At the r2SCAN level, Hf3ZrNi4Ga2BiSb (C2) shows a ΔEf of -0.66 eV per atom.
According to r2SCAN+SOC, the (10-10) surface of ScHf2N3 (P-3m1) (5.5 Å film) (remark: doubtful: it includes the strain energy of another functional's geometry) has a surface energy of 3.06 J/m2.
At the HSE06 level, a (1 0 1)-oriented tetragonal RuV₈ surface (#139) (slab thickness = 8.4 Å) (remark: doubtful: it includes the strain energy of another functional's geometry) shows a surface energy of 2.96 J/m2.
At the r2SCAN level, a (0 0 1)-oriented monoclinic GaNi₂P surface (#14) (slab thickness = 7.8 Å) shows a calculated band-gap energy of 0.00 eV.
According to vdW-DF-cx, rhombohedral Co₃ZrB₂ (#166) has an electronic DOS in a window of about ±0.4 eV centered on the Fermi energy of 0.564 states/eV per atom.
At the HSE06 level, a (0 1 0)-oriented monoclinic TaFeSr₂O₆ surface (#14) (slab thickness = 8.4 Å) (remark: not the ground state) shows a surface energy of 1.24 J/m2.
At the r2SCAN level, monoclinic FePTe (#14) shows a calculated band-gap energy of 1.04 eV.
At the r2SCAN level, a (1 0 0)-oriented tetragonal PtIr surface (#129) (slab thickness = 8.2 Å) shows an avg. NN distance rNN of 2.632 Å, a slab thickness between the outermost nuclei of 6.687 Å and a closest atom–atom distance of 2.578 Å.
According to rVV10, a 2D slab of monoclinic ordered Sn₀.₇₅Ge₀.₂₅S₀.₂₅Se₁.₇₅ (#8) (2L) (remark: doubtful) has an ionization potential of 5.99 eV.
At the r2SCAN+rVV10 level, zinc on the aluminum site in tetragonal AlCu₂Ni (#123) (x_Zn = 12.5%) shows an electronic DOS in a window of about ±0.4 eV centered on the Fermi energy of 0.390 states/eV per atom.
According to SevenNet-0 (machine-learned potential), orthorhombic Pt₂Pd₃Yb (#65) has a ΔEf of -0.52 eV per atom.
According to r2SCAN+D3(BJ), a sheet of KSnFI2 (P21/m) (2 layers) has a cleaving energy of 0.26 J/m2.
According to PET-OMAD-S (machine-learned potential), monoclinic Zn₃Cd₃S₂TeSe₃ (#6) has a speed of sound (shear waves, polycrystal) of 1.962 km s⁻¹ and a ΘD (elastic) of 224.6 K.
At the r2SCAN level, a neutral missing titanium atom in tetragonal TiHfSb (#129) (24-atom supercell, elemental reference states) shows a formation energy E_f of 1.39 eV.
According to PET-OMat-S (machine-learned potential), tetragonal PdNiRh₈Ti₆ (#139) has a volume of 14.6 Å3/atom.
According to HSE06, nitrogen on the oxygen site in cubic Ni₃Sb₄O₆F₆ (#217) (1/12 substitution) (remark: not the ground state; doubtful: two programs disagree under PBEsol) has a total spin moment per cell of 11 μ_B.
At the HISS level, a (0 0 1)-oriented gamma-MnO₂ surface (#12) (slab thickness = 10.5 Å) (remark: not the ground state) shows a calculated band-gap energy of 2.33 eV. As measured, bulk MnO2 (P42/mnm) has a band gap of 0.26 eV (powder).
According to PBEsol, trigonal AlCo₄W (#164) has an a of 4.620 Å and a unit cell dimension c of 7.468 Å.
At the HSE06 level, niobium on the molybdenum site in a sheet of MoTe₂ (1/12 substitution) (remark: doubtful: the k-mesh, or the interpolation on it, may be too coarse) shows a calculated largest spacing between adjacent energy levels near the Fermi level of 1.276 eV.
At the r2SCAN+SOC level, titanium on the zirconium site in rhombohedral TaZrC₂ (#166) (1/8 substitution) shows an electronic DOS in a window of about ±0.4 eV centered on the Fermi energy of 0.252 states/eV per atom.
According to r2SCAN, barium on the calcium site in rhombohedral PtRh₃Ca₂ (#166) (1/8 substitution) has a substitutional energy of 1.16 eV.
At the SG4 level, neutral interstitial lithium in rhombohedral TcAg₂I₆ (#148) (cell size N_atoms = 36) shows an electronic DOS in a window of about ±0.4 eV centered on the Fermi energy of 0.790 states/eV per atom.
According to HSE06, monoclinic Al₈C₂S₇O (#8) (remark: doubtful: the cell and its end members may not have kept one structure) has a mixing energy relative to Al₄CO₄ and Al₄CS₄ in the Cmc21 structure of 79.81 meV atom⁻¹.
According to r2SCAN, tetragonal Ag₃PdSr₂Sb₄ (#115) has an electronic DOS in a window of about ±0.4 eV centered on the Fermi energy of 0.351 states/eV per atom.
At the r2SCAN level, tetragonal Sn₈Ni₄Pt₃Pd (#107) shows a volume of 18.2 Å3/atom.
At the r2SCAN+D3(BJ) level, a neutral tellurium self-interstitial in orthorhombic AuLaSTe (#57) (32-atom supercell, elemental reference states) shows a formation energy E_f of 2.46 eV.
At the HSE06 level, a (0 1 0)-oriented monoclinic TaLaN₂O surface (#11) (slab thickness = 7.8 Å) shows an avg. NN distance rNN of 1.972 Å, a slab thickness between the outermost nuclei of 5.943 Å and a closest atom–atom distance of 1.827 Å.
According to r2SCAN, trigonal Ir₇Ru₉ (#156) has an a of 2.717 Å and a unit cell dimension c of 34.57 Å.
According to PBEsol, a neutral missing germanium atom (next to 1 Ni, 3 Pt and 6 Ti) in orthorhombic NiPt₃Ti₄Ge₄ (#38) (cell size N_atoms = 24) has a calculated largest spacing between adjacent energy levels near the Fermi level of 0.201 eV and a calculated gap between the highest occupied and lowest unoccupied levels of 0.000 eV.
At the r2SCAN+SOC level, thallium on the aluminum site in rhombohedral AlBa (#166) (1/14 substitution) shows a calculated gap between the highest occupied and lowest unoccupied levels of 0.000 eV.
According to PBEsol, a (1 1 0)-oriented orthorhombic Sn₂ZnAg₆ surface (#71) (slab thickness = 5.7 Å) has a work function Φ of 4.47 eV.
According to HSE06, a 2D slab of Bi₂STeI₂ has a calculated largest spacing between adjacent energy levels near the Fermi level of 2.003 eV and a calculated gap between the highest occupied and lowest unoccupied levels of 2.003 eV.